Simulation summary

r2SCAN+rVV10 predicts that RbAsS2 (space group C2/c) has a formation energy of -0.74 eV/atom. r2SCAN gives ErNb3C4 (space group R-3m) a formation energy of -0.64 eV/atom. r2SCAN gives Nb3Te (space group Pm-3n) a formation energy of -0.23 eV/atom. HSE06 gives cubic Sr2Si a formation energy of -0.39 eV/atom. In the lab, Sr2Si (Pnma) shows a formation enthalpy of -119.1 kJ/mol (powder, 298 K, Knudsen effusion mass spectrometry and weight loss). r2SCAN gives Ca3Y6Cu5Si5 (space group P-6m2) a formation energy of -0.56 eV/atom. r2SCAN gives Li5TiN3 (space group I-4m2) a formation energy of -0.81 eV/atom. PBEsol gives ErSc3O6 (space group Ibca) a formation energy of -3.65 eV/atom. PBEsol predicts that Sr2CaCd2 (space group I4/mmm) has a formation energy of -0.27 eV/atom. r2SCAN gives L21 YAg2In a formation energy of -0.41 eV/atom. r2SCAN+rVV10 gives YAl2SbS6 (space group Pm) a formation energy of -1.25 eV/atom. r2SCAN predicts that LuCuSnS3 (space group Cmcm) has a formation energy of -1.15 eV/atom. r2SCAN gives SrGa2As2 (space group P63/mmc) a formation energy of -0.78 eV/atom.